First-principles data

Formula & Space group & lab value & Method & Remark & Band gap by PBE0 [eV] \\
\hline
La2MgO4 & I4/mmm & - & PBE0 & - & 4.55 \\
Li₂YReO₆ & R3, No. 146 & - & PBE0 & - & 4.33 \\
Ba₂SrCl₆ & I4/mmm, No. 139 & - & PBE0 & - & 7.39 \\
Cs₂SrCl₄ & I4̄2d, No. 122 & - & PBE0 & - & 6.86 \\
YbClF & P4/nmm & - & PBE0 & - & 3.99 \\
ZnNi(CN)₄ & I4̄m2, No. 119 & - & PBE0 & - & 6.05 \\
LaBN₂ & P2₁, No. 4 & - & PBE0 & - & 3.63 \\
Rb₆ZnTe₄ & P6₃mc, No. 186 & - & PBE0 & - & 2.89 \\
Li₂Ge₂Br₃Cl₃ & R3, No. 146 & - & PBE0 & - & 5.09 \\
CsIn(CO₃)₂ & R3̄c, No. 167 & - & PBE0 & - & 6.07 \\
KHoS₂ & R3̄m, No. 166 & - & PBE0 & 4f levels left out & 3.85 \\
Y2O2Se & P-3m1 & - & PBE0 & - & 3.89 \\
hexagonal LaCl₃ & P6₃/m, No. 176 & band gap = 7.0 eV & PBE0 & - & 6.52 \\
huntite (CaMg₃(CO₃)₄) & - & - & PBE0 & - & 7.82 \\
PON & I2₁2₁2₁, No. 24 & - & PBE0 & - & 7.51 \\
barytocalcite BaCa(CO₃)₂ & - & - & PBE0 & - & 7.50 \\
RbClF₂ & R3̄m, No. 166 & - & PBE0 & - & 6.16 \\
LuOI & P4/nmm, No. 129 & - & PBE0 & - & 4.90 \\
SrIn₂Cl₄ & I4̄2d, No. 122 & - & PBE0 & - & 4.44 \\
KInGe₂O₆ & C2/c, No. 15 & - & PBE0 & - & 5.10 \\
GaAsO₃ & P6₃mc, No. 186 & - & PBE0 & - & 5.76 \\
ZnPt(CN)₄ & P4₂/mcm, No. 132 & - & PBE0 & - & 6.29 \\
ZnAu(CN)₃ & Aem2, No. 39 & - & PBE0 & - & 5.37 \\
BaSiN₂ & Cccm, No. 66 & BaSiN2 (Cmce): band gap = 4.1 eV (powder, diffuse reflectance) & PBE0 & - & 3.69 \\